When Al<sub>2</sub>PAs (space group P-4m2) (+1% (001) biaxial strain) is calculated with GGA-PBEsol, the bulk modulus is 76 GPa.

In experiments on BN (F-43m), the bulk modulus is 377 GPa (synchrotron powder diffraction in a diamond anvil cell to 66 GPa). We ran GFN1-xTB (tight binding) on c-BN and found that its bulk modulus is 390 GPa.

In experiments on C (diamond, Fd-3m) at ambient pressure, the bulk modulus is 443 GPa (298 K). We ran PET-OMAD-S (machine-learned potential) on diamond (C) (external pressure of 3 GPa) and found that its bulk modulus is 436 GPa.

When LiGaO<sub>2</sub> (space group I4<sub>1</sub>/amd) is calculated with GGA-PBEsol, the bulk modulus is 137 GPa.

When Hf3Be (space group P63/mmc) is calculated with PET-OMAD-S (machine-learned potential), the bulk modulus is 99 GPa.

We ran PET-OMAD-S (machine-learned potential) on TiMo<sub>2</sub>Al (space group P4/mmm) and found that its bulk modulus is 155 GPa.

When TiNbMoAl (space group F-43m) is calculated with r²SCAN, the bulk modulus is 173 GPa.

We ran GGA-PBEsol on BaAuSb (space group P63/mmc) and found that its bulk modulus is 52 GPa.

When Hf<sub>3</sub>TaC<sub>4</sub> (space group Pm-3m) is calculated with PET-OMAD-S (machine-learned potential), the bulk modulus is 254 GPa.

Experiment gives unstrained AlSb (zincblende, F-43m) a bulk modulus of 58.2 GPa. We ran GGA-PBEsol on AlSb (+1.8% [001]/[110] shear strain) and found that its bulk modulus is 54 GPa.

We ran PET-OMat-S (machine-learned potential) on AlNbC<sub>2</sub> (space group P3m1) (remark: doubtful) and found that its bulk modulus is 195 GPa.

We ran GGA-PBEsol on InAlN<sub>2</sub> (space group R-3m) (+2.25% [1-100]/[0001] shear strain) and found that its bulk modulus is 214 GPa.

When L12 TiIr<sub>3</sub> is calculated with GGA-PBEsol, the bulk modulus is 328 GPa.

We ran PET-OMAD-S (machine-learned potential) on MgGeN<sub>2</sub> (space group P3m1) and found that its bulk modulus is 136 GPa.

We ran PET-OMAD-S (machine-learned potential) on Ga<sub>2</sub>YN<sub>3</sub> (space group I-4m2) and found that its bulk modulus is 148 GPa.

When In<sub>2</sub>NP (space group P-4m2) is calculated with PET-OMAD-S (machine-learned potential), the bulk modulus is 91 GPa.

We ran GGA-PBEsol on tetragonal CsHF<sub>2</sub> and found that its bulk modulus is 22 GPa.

When K<sub>4</sub>H<sub>3</sub>I (space group Pm-3m) is calculated with GGA-PBEsol, the bulk modulus is 13 GPa.

We ran GGA-PBEsol on SrGa<sub>4</sub> (space group I4/mmm) and found that its bulk modulus is 58 GPa.

When MoAl<sub>2</sub> (space group P6/mmm) is calculated with MACE-MPA-0 (machine-learned potential), the bulk modulus is 160 GPa.

When BaSrCd<sub>4</sub>As<sub>4</sub> (space group C2/m) is calculated with GGA-PBE, the bulk modulus is 46 GPa.

We ran PET-OMat-S (machine-learned potential) on Mo2TaWN2 (space group P4mm) and found that its bulk modulus is 308 GPa.

When BaCd<sub>2</sub>P<sub>2</sub> (space group P-3m1) is calculated with GGA-PBEsol, the bulk modulus is 58 GPa.

When InBN<sub>2</sub> (space group P-4m2) is calculated with GGA-PBEsol, the bulk modulus is 220 GPa.